* K2NiF4-type Ca2SiO4, +1.6% [110] uniaxial strain: DFT-r2SCAN lattice constant a 3.595 Å, lattice parameter c 11.57 Å, density 3.824 g/cm^3, average distance from each atom to its closest neighbor 1.942 Å, minimum first-shell coordination distance d_min of O 1.796 Å, maximum first-shell bond length around oxygen 1.798 Å; vs experimental value: unstrained Ca2SiO4 (α_HP, I4/mmm): a = 3.564, c = 11.66 Å; unstrained Ca2SiO4 (β, P21/c): density = 3.28 g/cm³ (293 K)
* palmierite-type Ba3Nb2O8 (R-3m): DFT-r2SCAN lattice constant a 6.062 Å, lattice parameter c 21.36 Å, density 5.319 g/cm^3, average distance from each atom to its closest neighbor 2.030 Å, mean interatomic distance between niobium and its 4 nearest neighbouring atoms 1.848 Å; vs experimental value: a = 6.048, c = 21.289 Å (diffraction)
* ordered Ca2NCl0.5I0.5 (P-6m2), at p = 2 GPa: DFT-HSE06 lattice constant a 3.689 Å, lattice parameter c 13.74 Å, density 3.595 g/cm^3, average distance from each atom to its closest neighbor 2.606 Å, minimum first-shell coordination distance d_min of Ca 2.444 Å, maximum first-shell bond length around calcium 2.445 Å
* Tl2PdCl3Br (Amm2), +1.6% [001] uniaxial strain: DFT-r2SCAN lattice constant a 4.210 Å, b-axis lattice constant 10.42 Å, lattice parameter c 10.22 Å, density 5.196 g/cm^3, average distance from each atom to its closest neighbor 2.617 Å, minimum first-shell coordination distance d_min of Cl 2.318 Å
* ordered Cd0.25Hg0.75Te (I-42m): DFT-r2SCAN lattice constant a 6.569 Å, lattice parameter c 13.14 Å, density 7.173 g/cm^3, average distance from each atom to its closest neighbor 2.842 Å, minimum first-shell coordination distance d_min of Te 2.840 Å, maximum first-shell bond length around tellurium 2.846 Å
* NiO (P42/mmc): DFT-r2SCAN lattice constant a 2.789 Å, lattice parameter c 4.960 Å, density 6.428 g/cm^3, average distance from each atom to its closest neighbor 1.866 Å, mean interatomic distance between oxygen and its 4 nearest neighbouring atoms 1.866 Å; vs experimental value: NiO (Fm-3m): density = 6.69 g/cm³ (293 K)
* Hg4Zn3Se2Te5 (R3m), ε_biax = +2.4% in the (11-20) plane: DFT-r2SCAN lattice constant a 4.479 Å, lattice parameter c 78.10 Å, density 6.742 g/cm^3, average distance from each atom to its closest neighbor 2.679 Å, minimum first-shell coordination distance d_min of Te 2.672 Å, maximum first-shell bond length around tellurium 2.868 Å
* ZnFeP2O7 (P1): DFT-PBEsol lattice constant a 4.559 Å, b-axis lattice constant 5.088 Å, density 3.967 g/cm^3, average distance from each atom to its closest neighbor 1.606 Å
* ordered In0.6Ga0.4P0.8Sb0.2 (R3m), ε_biax = +1.6% in the (0001) plane: DFT-r2SCAN lattice constant a 4.197 Å, lattice parameter c 50.77 Å, density 4.691 g/cm^3, average distance from each atom to its closest neighbor 2.490 Å, minimum first-shell coordination distance d_min of Ga 2.370 Å, maximum first-shell bond length around gallium 2.515 Å
* ordered Cd0.6Mg0.4S0.2Te0.8 (R3m): DFT-HSE06 lattice constant a 4.519 Å, lattice parameter c 55.15 Å, density 4.742 g/cm^3, average distance from each atom to its closest neighbor 2.712 Å
* Cd3ZnS3Te (R3m): DFT-HSE06 lattice constant a 8.367 Å, lattice parameter c 10.38 Å, density 4.960 g/cm^3, average distance from each atom to its closest neighbor 2.483 Å
* MgBeGe2P4 (I-4): DFT-r2SCAN lattice constant a 5.427 Å, lattice parameter c 10.71 Å, density 3.183 g/cm^3, average distance from each atom to its closest neighbor 2.282 Å, minimum first-shell coordination distance d_min of Ge 2.326 Å, maximum first-shell bond length around germanium 2.355 Å
* Hf2S (P63/mmc), ε_biax = -0.75% in the (0001) plane: DFT-r2SCAN lattice constant a 3.357 Å, lattice parameter c 11.80 Å, density 11.22 g/cm^3, average distance from each atom to its closest neighbor 2.624 Å, minimum first-shell coordination distance d_min of S 2.624 Å, maximum first-shell bond length around sulfur 2.624 Å; vs experimental value: unstrained Hf2S (P63/mmc): density = 11 g/cm³ (x-ray); unstrained Hf2S (anti-2Ha-NbS2 type, P63/mmc): a = 3.37, c = 11.79 Å
* BaMg2O3 (Immm), at p = 4 GPa: DFT-r2SCAN lattice constant a 3.558 Å, b-axis lattice constant 4.126 Å, lattice parameter c 10.43 Å, density 5.073 g/cm^3, average distance from each atom to its closest neighbor 2.126 Å, minimum first-shell coordination distance d_min of Mg 1.995 Å
* Cs2SnHgBr6 (R-3): DFT-PBEsol lattice constant a 8.000 Å, lattice parameter c 19.33 Å, density 4.949 g/cm^3, average distance from each atom to its closest neighbor 2.988 Å
* VFeSb (P63/mmc): DFT-PBEsol lattice constant a 4.337 Å, lattice parameter c 5.197 Å, density 8.965 g/cm^3, average distance from each atom to its closest neighbor 2.536 Å, minimum first-shell coordination distance d_min of Sb 2.504 Å, maximum first-shell bond length around antimony 2.821 Å
* 2H-ZnSe: DFT-r2SCAN lattice constant a 3.999 Å, lattice parameter c 6.571 Å, density 5.267 g/cm^3, average distance from each atom to its closest neighbor 2.453 Å, mean interatomic distance between zinc and its 4 nearest neighbouring atoms 2.454 Å; vs experimental value: a = 3.996, c = 6.54 Å (hexagonal), density = 5.26 g/cm³ (wurtzite, 300 K)
* LaCuAl2Ga (I4mm), ε_biax = +1.5% in the (001) plane: DFT-r2SCAN lattice constant a 4.304 Å, lattice parameter c 10.57 Å, density 5.530 g/cm^3, average distance from each atom to its closest neighbor 2.600 Å, minimum first-shell coordination distance d_min of Al 2.467 Å, maximum first-shell bond length around aluminum 3.043 Å
* LaAlTe2 (Pm), -3.6% [001] uniaxial strain: DFT-HSE06 lattice constant a 4.489 Å, b-axis lattice constant 4.452 Å, lattice parameter c 6.093 Å, density 6.092 g/cm^3, average distance from each atom to its closest neighbor 2.838 Å, minimum first-shell coordination distance d_min of Al 2.646 Å
* Ba4PBiO (I4mm): DFT-r2SCAN lattice constant a 5.178 Å, lattice parameter c 18.38 Å, density 5.427 g/cm^3, average distance from each atom to its closest neighbor 2.904 Å
* SrAu2AgAl2 (P-3m1): DFT-r2SCAN lattice constant a 4.422 Å, lattice parameter c 7.503 Å, density 8.410 g/cm^3, average distance from each atom to its closest neighbor 2.750 Å
* TlAgS (P4/nmm): r2SCAN+rVV10 lattice constant a 4.143 Å, lattice parameter c 8.077 Å, density 8.247 g/cm^3, average distance from each atom to its closest neighbor 2.829 Å, mean interatomic distance between silver and its 4 nearest neighbouring atoms 2.673 Å
* chalcopyrite AgInSe2 (I-42d), ε_biax = +1.5% in the (110) plane: DFT-HSE06 lattice constant a 6.172 Å, lattice parameter c 12.07 Å, density 5.501 g/cm^3, average distance from each atom to its closest neighbor 2.630 Å, minimum first-shell coordination distance d_min of Ag 2.685 Å, maximum first-shell bond length around silver 2.698 Å; vs experimental value: unstrained AgInSe2 (chalcopyrite, I-42d): a = 6.102, c = 11.69 Å (298 K), density = 5.81 g/cm³ (X-ray)
* L12 CoPt3: DFT-r2SCAN lattice constant a 3.870 Å, density 18.45 g/cm^3, average distance from each atom to its closest neighbor 2.737 Å, mean interatomic distance between platinum and its 12 nearest neighbouring atoms 2.737 Å; vs experimental value: a = 3.831 Å (Cu3Au (L1_2) type, ordered at 700 C)